Simulation summary

WC run on Al1 Co1 Mn2 [F-43m, no. 216] finished: net moment = 1.9 μB per atom [measured: net moment = 0.482 μB/atom (on a polycrystal)]
DFT (LDA) run on L12-ordered Fe3Pt, ε_biax = -3% in the (111) plane finished: net moment = 0.0 μB per atom [measured: unstrained Fe3Pt (Cu3Au type, Pm-3m): saturation moment per atom = 2.24 μB (0 K, ordered state)]
HISS run on Gd1 Pb3 [R-3m, no. 166] finished: net moment = 1.8 μB per atom
hybrid DFT (HSE06) run on Mn1 Pt10 W1 [C2/m, no. 12] (remark: not the ground state) finished: net moment = 0.5 μB per atom
DFT-PBEsol run on Al1 Co4 Ga1 Ge1 In1 [Pmm2, no. 25] finished: net moment = 0.2 μB per atom
DFT (r2SCAN) run on As1 Ce1 O1 Ru1 [P4/nmm, no. 129] finished: net moment = 0.2 μB per atom
HSE12s run on SrFe2Sb2 [P-3m1], on the lattice of SrMn2Sb2 (remark: doubtful: it relaxed to a cell whose proportions differ from the given one's by over 8%) finished: net moment = 1.6 μB per atom
DFT (r2SCAN) run on Cd1 Co1 Se4 Sn1 [I-4, no. 82] (remark: not the ground state) finished: net moment = 0.4 μB per atom